When Ga_{In} in Ca8PtIn2 (space group #2) (1-in-6 replacement) is calculated with HSE06 (remark: doubtful: it includes the strain energy of another functional's geometry), the substitution energy is 0.26 eV.
When Sn substituting for Cu in Cu2SiS3 (space group Cmc21) (1 in 12) is calculated with GGA-PBEsol, the total spin magnetic moment of the cell is 0.936 Bohr magnetons and the largest single-site spin moment (m_max) is 0.162 Bohr magnetons.
When a neutral Y interstitial in Y8Ge3PS4 (space group R-3m) (32-atom cell, from the pure elements) is calculated with LDA (remark: doubtful: it includes the strain energy of another functional's geometry), the defect formation energy is 2.96 eV.
We ran r2SCAN+SOC on the (001) Sc2TaNbGe2 surface (space group #115) (slab thickness = 14.7 Å) (remark: doubtful: it includes the strain energy of another functional's geometry) and found that its E_surf is 1.09 J/m^2.
When Sb_{In}^0 (site 2 of 3) in In6As5Sb (space group #5) (36-atom simulation cell) is calculated with r²SCAN, the mean outward relaxation of the nearest neighbours around the defect is 0.099 angstrom and the greatest distance moved by any host atom is 0.210 angstrom.
We ran mBEEF on the (0001) CrRh3 surface (space group #194) (slab thickness = 4.2 Å) (remark: doubtful) and found that its WF is 5.01 eV.
When the (10-11) MgSnP surface (space group #166) (slab thickness = 7.6 Å) is calculated with GGA-PBEsol, the WF is 4.18 eV.
Experimentally, Sr3V2O8 (R-3m) has a volume of 14.10 Å³/atom (diffraction). When palmierite-type strontium orthovanadate is calculated with HSE06, the average volume per atom is 14.2 Å³ per atom.